Calculated properties

DFT-PBEsol predicts that tetragonal Ba₂SnGeO₆ [P4/mmm, No. 123] (-1.2% (001) biaxial strain) has a calculated E_gap of 0.23 eV. DFT-HSE06 gives D019 Ni₃In ((0001) biaxial strain, ε_∥ = +4.5%, ε_⊥ = 0) a calculated E_gap of 0.00 eV. When unstrained Ni3In (P63/mmc) is measured, the band gap is 0 eV (a metal, no gap). DFT-PBEsol predicts that monoclinic ordered Sn₀.₅Ge₀.₅Pb₂ [Cm, No. 8] (-2% uniaxial strain parallel to [010]) has a calculated E_gap of 0.00 eV. DFT-r2SCAN gives Cu2ZnSiS4 [Pmn21] (+4.5% uniaxial strain along [010], other dimensions held) a calculated E_gap of 1.67 eV. As measured, unstrained Cu2ZnSiS4 (orthorhombic, wurtzite-derived, Pmn21) has a band gap of 3.04 eV. DFT-r2SCAN gives Zr8Cu2FeNi [P422] (+1.8% shear strain between [001] and [110]) a calculated E_gap of 0.00 eV. evGW0@PBEsol gives trigonal RbIrS₂ [P3̄m1, No. 164] a calculated E_gap of 2.09 eV. rVV10 gives tetragonal HfTe [P4/nmm, No. 129] (+3.6% (001) biaxial strain) a calculated E_gap of 0.00 eV. DFT-HSE06 gives tetragonal NaNbWO₆ [P4̄2₁m, No. 113] (-0.5% (001) biaxial strain) a calculated E_gap of 3.91 eV.